When cubic Ca2 O7 Ta2 [Fd3̄m] is calculated with DFT (PBE), the V/N is 13.3 Å³/atom. In the lab, Ca2 O7 Ta2 (Fd-3m) shows a volume of 12.67 Å³/atom (diffraction).

We ran DFT (PBEsol) on a two-dimensional crystal of Pd1 S6 Ta2 and found that its cell parameter a is 3.234 Å, its b is 18.01 Å, its average nearest-neighbor distance is 2.391 Å and its thickness between the outermost atoms is 3.650 Å.

We ran DFT (PBE) on hexagonal Cr5 N6 Ta1 [P6̄m2] (P = 3 GPa) and found that its mean density of states in a window of roughly ±0.4 eV centred on EF is 0.668 states/eV per atom.

When MnCoS [P-43m] is calculated with SCAN (remark: doubtful: it includes the strain energy of another functional's geometry), the formation energy is 0.04 eV/atom.

We ran DFT (PBE) on trigonal Al2 C1 Hf4 N1 [P3̄m1] and found that its mean density of states in a window of roughly ±0.2 eV centred on EF is 0.359 states/eV per atom.

We ran rVV10 on trigonal Hf1 Se2 Te2 W1 [P3m1] and found that its mean density of states in a window of roughly ±0.2 eV centred on EF is 0.317 states/eV per atom.

When beta1-Cu₃Al is calculated with MACE-MPA-0 (machine-learned potential), the V/N is 12.5 Å³/atom.

We ran DFT (PBE) on orthorhombic Nb1 O4 Ru1 [Cmmm] (ε_biax = +2.4% in the (001) plane, all other strains zero) and found that its average nearest-neighbor distance is 2.041 Å, its shortest Ru–X distance (X in the first shell) is 2.058 Å and its distance from Ru to its farthest first-shell neighbor is 2.105 Å.

When MoFeCdAl9 [P-6m2] is calculated with DFT (PBE), the mean density of states in a window of roughly ±0.4 eV centred on EF is 0.473 states/eV per atom.

When monoclinic Ga1 In1 S3 [Cm] is calculated with DFT-LDA, the formation energy is -0.65 eV/atom.

When hexagonal Hf1 N1 [P6₃/mmc] ((0001) plane strained biaxially by -0.5%) is calculated with r2SCAN meta-GGA, the N(EF) is 0.269 states/eV per atom.

When monoclinic Ag1 Cr2 Cu1 Se4 [Cm] ((001) plane strained biaxially by +1%) is calculated with DFT-LDA, the net magnetization is 0.75 μB per atom.

When tetragonal Ba2 O6 Ta1 Ti1 [P4/mmm] is calculated with MACE-MPA-0 (machine-learned potential), the C44 is 88.73 GPa, the polycrystalline Poisson's ratio ν (Hill average) is 0.251, the longitudinal sound velocity vl (polycrystalline) is 6.017 km/s, the transverse elastic wave velocity in the polycrystal is 3.468 km/s and the Debye characteristic temperature from elastic data is 477.8 K.

We ran DFT (PBEsol) on LaCuOSe [P4/nmm] (on the lattice of LaCuOS) and found that its lowest optical phonon frequency at Γ (imaginary shown as negative) is 68.22 cm⁻¹, its ⟨ε∞⟩ is 8.607 and its direction-averaged n(0) is 2.934.

We ran MACE-MPA-0 (machine-learned potential) on KCoF3 [P4/mmm] and found that its V/N is 14.3 Å³/atom. As measured, KCoF3 (Pm-3m) has a volume of 13.49 Å³/atom (diffraction).

When hexagonal ordered W₀.₅Mo₀.₅Te₂ [P6̄m2] ((0001) plane strained biaxially by +0.8%) is calculated with DFT-LDA, the E_strained − E_unstrained is 1.399 meV atom⁻¹ and the average in-plane stress (σxx + σyy)/2 (tensile > 0) is 1.325 GPa.

When monoclinic Al1 In2 N2 Sb1 [Pm] is calculated with DFT (PBEsol), the density is 5.954 g/cc, the average nearest-neighbor distance is 2.145 Å, the cell parameter a is 7.882 Å, the b is 3.281 Å, the cell length c is 9.041 Å and the angle β between the conventional lattice vectors a and c is 104.2 degrees.

When rhombohedral Ca3 Cd1 La3 Pb1 [R3̄m] is calculated with DFT (PBEsol), the mean density of states in a window of roughly ±0.2 eV centred on EF is 1.104 states/eV per atom.

When tetragonal Ba1 Hf2 O6 Pb1 [I4mm] is calculated with PW91 (remark: doubtful: it includes the strain energy of another functional's geometry), the formation energy is -2.96 eV/atom.

When a two-dimensional crystal of Hf1 O4 S1 is calculated with PW91 (remark: doubtful: the gap is so narrow that the bands may be crossed or inverted), the calculated minimum vertical band gap is 0.204 eV.

We ran rVV10 on orthorhombic B3 N4 Sc1 [Imm2] and found that its formation energy is -0.53 eV/atom.

When monoclinic ordered SnS₁.₂₅Se₀.₇₅ [Pm] is calculated with DFT (PBE) (remark: doubtful: it includes the strain energy of another functional's geometry), the formation energy is -0.30 eV/atom.

We ran DFT (PBEsol) on monoclinic Co2 Ir1 Ni1 Si4 [Pm] and found that its mean density of states in a window of roughly ±0.2 eV centred on EF is 0.408 states/eV per atom.

We ran WC on CoPdGeSi [Pmm2] (remark: doubtful) and found that its mean density of states in a window of roughly ±0.2 eV centred on EF is 0.527 states/eV per atom.

When monoclinic ordered LiCl₀.₇₅Br₀.₂₅ [C2/m] is calculated with DFT (PBEsol), the V/N is 17.1 Å³/atom.

When B2 TiCu [Pm-3m] (started as P4/mmm) is calculated with MACE-MPA-0 (machine-learned potential), the V/N is 14.6 Å³/atom. When TiCu (P4/mmm) is measured, the volume is 14.08 Å³/atom (diffraction).

When Bi2ScAlO6 [P-6m2] is calculated with MACE-MPA-0 (machine-learned potential), the lowest optical phonon frequency at Γ (imaginary shown as negative) is 47.85 cm⁻¹.

We ran DFT (PBEsol) on cubic Cr1 Si2 [Fm3̄m] (remark: doubtful: it includes the strain energy of another functional's geometry) and found that its energy relative to the P6422 phase is 617.6 meV atom⁻¹.

We ran PET-OMat-S (machine-learned potential) on hexagonal NiSe [P63/mmc] and found that its V/N is 15.4 Å³/atom. Measurements on it find a volume of 15.51 Å³/atom (diffraction).

We ran PW91 on orthorhombic Hf1 Se8 Ti2 Zr1 [Pmm2] and found that its net magnetization is 0.08 μB per atom.

We ran DFT (PBEsol) on orthorhombic C1 Ge1 Pb1 Sn1 [Pmm2] and found that its mean density of states in a window of roughly ±0.2 eV centred on EF is 0.343 states/eV per atom and its mean carrier speed at the Fermi energy is 6.273 10⁵ m/s.

We ran DFT (PBEsol) on hexagonal Ag1 Ba1 Bi1 [P6₃/mmc] (P = 0.5 GPa) and found that its calculated band gap is 0.00 eV.